Compound, Symmetry, Functional, Volume per atom [Å^3/atom], lab value
KO3RbZr, "C2/c, No. 15", r²SCAN+rVV10, 19, -
BiClMoO4, "C2/m, No. 12", HSE06+D3, 16, -
OsTeS, P213, r²SCAN+rVV10, 18, -
BaCa, Pm-3m, r²SCAN+rVV10, 53, -
Ca3LiO6Sb, "R-3c, No. 167", r2SCAN, 13, -
CsF5Pb2, "I4/mcm, No. 140", r2SCAN, 21, -
BiCd2O6P, "Cmc21, No. 36", r2SCAN, 14, -
CaY2Te4, Fd-3m, r2SCAN, 38, -
ErNiSi2, "Cmcm, No. 63", r2SCAN, 16, "volume = 15.99 Å³/atom (295 K, diffraction)"
Li2PdBi, F-43m, r²SCAN+rVV10, 17, -
Ba5O10Ta2, "C2, No. 5", r2SCAN, 16, -
Rb4CdO3, C2/c, r2SCAN, 25, -